When a Pb dopant on a Sb site in half-Heusler ZrRuSb (1 in 8) is calculated with DFT-PBEsol, the electronic density of states near the Fermi level (within about 0.4 eV) is 1.099 states/eV per atom.
We ran HSEsol on ordered LaZr0.5Ti0.5Si (space group #115) and found that its electronic density of states near the Fermi level (within about 0.4 eV) is 0.810 states/eV per atom.
We ran HSE12 on MoAl5 (space group #15) and found that its electronic density of states near the Fermi level (within about 0.4 eV) is 0.205 states/eV per atom.
When Yb7Au3 (space group #186) is calculated with DFT-r2SCAN (remark: doubtful), the electronic density of states near the Fermi level (within about 0.4 eV) is 6.514 states/eV per atom.
When HfMo23Ge8 (space group #119) is calculated with HSE12, the electronic density of states near the Fermi level (within about 0.4 eV) is 0.372 states/eV per atom.
When Pd2Cd3In3 (space group #38) is calculated with SCAN, the electronic density of states near the Fermi level (within about 0.4 eV) is 0.298 states/eV per atom.
When the neutral Pd vacancy in Zr4PdAu (space group #123) (24-atom cell) is calculated with DFT-HSE06, the electronic density of states near the Fermi level (within about 0.4 eV) is 0.537 states/eV per atom.
We ran DFT-HSE06 on the neutral Ir vacancy (next to 11 Ir and 1 Pt) in Ir8Pt (space group #139) (27-atom cell) and found that its electronic density of states near the Fermi level (within about 0.4 eV) is 0.741 states/eV per atom.
When MgSc2In (space group #225) is calculated with r2SCAN+D3(BJ)-ATM, the electronic density of states near the Fermi level (within about 0.4 eV) is 0.728 states/eV per atom.
We ran SOGGA11 on a P dopant on a Sb site in Au7AgIn2Sb2 (space group #139) (1 in 4) and found that its electronic density of states near the Fermi level (within about 0.4 eV) is 0.376 states/eV per atom.
When YRhPtSi2 (space group #67) is calculated with DFT-r2SCAN, the electronic density of states near the Fermi level (within about 0.4 eV) is 0.323 states/eV per atom.
When MgYCo2Cu2 (space group #44) is calculated with DFT (LDA), the electronic density of states near the Fermi level (within about 0.4 eV) is 0.792 states/eV per atom, the near-E_F spin polarization is -29.87 % and the highest spin moment of any atom is 0.871 Bohr magnetons.
When Ti3Nb3Rh4Cu4Al2 (space group #42) is calculated with DFT-PBEsol, the electronic density of states near the Fermi level (within about 0.4 eV) is 0.766 states/eV per atom and the mixing energy relative to Ti3Rh2Cu2Al and Nb3Rh2Cu2Al in the Pmm2 structure is -3.094 meV per atom.
When Ba2FeWO6 double perovskite (space group #225) is calculated with WC, the electronic density of states near the Fermi level (within about 0.4 eV) is 0.265 states/eV per atom, the near-E_F spin polarization is -99.79 % and the highest spin moment of any atom is 3.701 Bohr magnetons. Experimentally, Ba2FeWO6 (I4/m) has an ordered moment of 3.49 μB (for Fe, 10 K, neutron powder diffraction).
We ran DFT-r2SCAN on a neutral P vacancy in Hf4GePN2 (space group P-6m2) (32-atom cell) and found that its electronic density of states near the Fermi level (within about 0.4 eV) is 0.383 states/eV per atom.
When rock-salt NbC (space group Fm-3m) is calculated with DFT-HSE06, the electronic density of states near the Fermi level (within about 0.4 eV) is 0.294 states/eV per atom.